formula & symmetry & case & lab value & functional & remark & result \\
\hline
Pt$_2$Ge$_6$Ir$_2$S$_7$ & Cmc2$_1$ & - & - & r2SCAN & - & m$_{pol}$* (large hole polaron) 0.698 m_0; dimensionless Fröhlich parameter α (holes) 0.38; large hole polaron binding energy 12.4 meV; average LO phonon energy 32 meV; clamped-ion dielectric constant ε$_∞$ for polaron modeling 12.75; static dielectric constant used in the polaron calculation 17.6 \\
AlIBr4 & C2 & - & - & rev-vdW-DF2 & - & average volume per atom 35.5 Å3/atom \\
YSiI & P-3m1 & - & - & PBE & - & formation energy -1.05 eV per atom \\
uranium molybdenum boride (UMoB$_4$) & P6/mmm & - & - & r2SCAN & - & average volume per atom 9.8 Å3/atom \\
intermetallic Lu$_2$IrPd & Fm-3m & - & - & r2SCAN & - & net magnetic moment μ 0.00 μB per atom \\
TlPbSCl & Cmc2$_1$ & - & - & r2SCAN & - & high-frequency dielectric constant ε$_∞$ 7.29; min. optical phonon freq. (Γ point) 19 1/cm; highest optical phonon frequency for q → 0 including the nonanalytic term 242 1/cm; mean polar phonon frequency 46 1/cm \\
YNbCo$_2$Ge$_2$Si$_2$ & Pmma & - & - & r2SCAN & - & ρ 6.73 g cm⁻³; energy above the lowest-energy combination of other phases 231 meV per atom; atomization energy per atom 5.04 eV per atom; Fermi-level density of states 0.34 per eV per atom \\
Mg2GeO4 & P4122 & temperature: 300, bands: hse06, carriers: electrons, doping: 19 & - & AMSET (r2SCAN's bands fitted to HSE06's, with spin-orbit coupling) & - & thermoelectric power from AMSET for 10¹⁹ electrons/cm³ at 300 K -149 μV K⁻¹; AMSET power factor at 300 K and optimal electron doping 4.0 μW/(cm K²); maximum n-type thermoelectric figure of merit at 300 K for an assumed κ$_L$ 0.11 \\
TlBO$_3$ & R-3c & start: HSE06 & - & G0W0 from HSE06 with spin-orbit coupling & - & calculated band gap E$_g$ 3.01 eV \\
CsSm2CuSe4 & Cmcm & - & - & r2SCAN & 4f levels left out & calculated band gap E$_g$ 1.07 eV \\
YZn2In & Fm-3m & - & - & r2SCAN & - & formation energy -0.32 eV per atom \\
barium lead sulfide (Ba$_3$Pb$_5$S$_8$) & R-3m & - & - & r2SCAN+rVV10 & - & net magnetic moment μ 0.00 μB per atom \\
Rb2Tl2V2O7 & P-3m1 & - & - & r2SCAN & - & ρ 5.40 g cm⁻³; atomization energy per atom 4.88 eV per atom \\
rock salt yttrium monophosphide & Fm-3m & - & - & r2SCAN & - & net magnetic moment μ 0.00 μB per atom \\
strontium yttrium arsenide (SrY$_5$As$_4$) & R-3m & - & - & r2SCAN & - & average volume per atom 29.3 Å3/atom \\
Heusler GdAg$_2$In & - & - & - & r2SCAN & - & formation energy -0.38 eV per atom \\
lanthanum nickel phosphide (LaNiP) & P6$_3$/mmc & element: Ni & - & r2SCAN & - & average screening contribution to the Ni 2p3/2 shift -0.03 eV \\
delta-aluminum oxide hydroxide & Pmn2$_1$ & - & volume 7.05 Å³/atom (diffraction) & r2SCAN & - & average volume per atom 7.0 Å3/atom \\
Ba$_2$N$_2$Te & C2/m & - & - & r2SCAN+D3 & - & average volume per atom 27.5 Å3/atom \\
ScIn2GaCl6 & Fm-3m & - & - & r2SCAN+rVV10 & - & net magnetic moment μ 0.00 μB per atom \\
CaPd3 & Pm-3m & - & - & r2SCAN & - & average volume per atom 17.1 Å3/atom \\
intermetallic Na$_2$Au & Pnma & - & - & r2SCAN & - & ρ 5.64 g cm⁻³; energy above the lowest-energy combination of other phases 43 meV per atom; atomization energy per atom 2.10 eV per atom; Fermi-level density of states 0.38 per eV per atom \\
intermetallic Pd$_5$Cu$_2$In & P4/mmm & - & - & r2SCAN & - & net magnetic moment μ 0.00 μB per atom \\
Ca$_6$SiN$_2$Se & Cmmm & - & - & r2SCAN & - & average electron effective mass 0.32 m_0 \\